Calculated properties

Task: estimate the GW (G0W0@PBEsol) result for orthorhombic MgZn3O4 (space group Amm2, #38) (-1% uniaxial deformation along [010]).
Answer: calculated E_gap 2.53 eV
Experiment gives MgZn3O4 (alloy, P63mc) a band gap of 3.83 eV (film, optical absorption).

Q: What does LDA give for wüstite (ferrous oxide) (under biaxial strain of -1% in the (001) plane)?
A: The mean Fermi velocity ⟨vF⟩ is 3.103 10⁵ m/s, the max. atomic spin moment ms is 3.343 Bohr magnetons, the E(ε) − E(0) is 1.354 meV atom⁻¹ and the avg. in-plane stress (+ = tension) is -1.962 GPa.
In experiments on FeO (Fm-3m), the ordered moment is 4.03 μB (for Fe, for the composition Fe₀.₉₉O, at 8 K, by neutron diffraction, on a powder).

Task: estimate the PET-OMat-S (machine-learned potential) result for hexagonal TaMoC2 (space group P-6m2, #187).
Answer: volume 12.6 Å3/atom

Q: What does PBEsol give for monoclinic FeTaO2Te2 (space group P2/m, #10)?
A: The volume is 17.4 Å3/atom.

Task: estimate the LDA result for RuCoAl2 (space group P4/mmm).
Answer: calculated E_gap 0.00 eV

Q: What does LDA give for orthorhombic CoAgCu (space group Imm2, #44)?
A: The mean Fermi velocity ⟨vF⟩ is 2.216 10⁵ m/s, the electron spin polarization in an energy window around EF is -76.85 % and the max. atomic spin moment ms is 1.587 Bohr magnetons.

Task: estimate the PET-OMat-S (machine-learned potential) result for tetragonal germanium oxide (+1.5% uniaxial deformation along [110]).
Answer: E(ε) − E(0) 2.303 meV atom⁻¹ and axial stress under uniaxial loading (tensile positive) 4.923 GPa

Task: estimate the HSE06@PBE result for tetragonal MgGeO2 (space group P4/nmm, #129).
Answer: calculated E_gap 2.08 eV

Q: What does PBEsol give for orthorhombic Pb2BiTaO6 (space group Amm2, #38) (under biaxial strain of -2.25% in the (001) plane)?
A: The longest Ta bond length in the first coordination shell is 1.895 Å and the strain perpendicular to the (001) plane is 4.248 %.

Q: What does PBEsol give for monoclinic MgCdZn2S4 (space group Cm, #8)?
A: The formation energy is -0.90 eV/atom.

Task: estimate the r2SCAN result for LiBiPb2O6 (space group R3).
Answer: calculated E_gap 0.97 eV

Task: estimate the r2SCAN result for rocksalt vanadium monocarbide (remark: without LO-TO splitting).
Answer: ω_max(Γ) 528 cm⁻¹

Task: estimate the GLLB-SC result for rhombohedral tricalcium tungstate (space group R-3, #148) (at 8 GPa).
Answer: calculated minimum direct band gap 5.854 eV

Task: estimate the PBEsol result for rhombohedral CdMg4S5 (space group R3m, #160) (remark: without LO-TO splitting).
Answer: ω_max(Γ) 398 cm⁻¹

Q: What does PBE give for a sheet of NbSe2?
A: The WF is 4.91 eV.

Q: What does r2SCAN give for rhombohedral GaAlN2 (space group R3m, #160) (R3m ordered phase, 25% dissimilar pairs) (remark: doubtful: it includes the strain energy of another functional's geometry)?
A: The total energy with respect to the Pm-ordered phase is 2.810 meV atom⁻¹.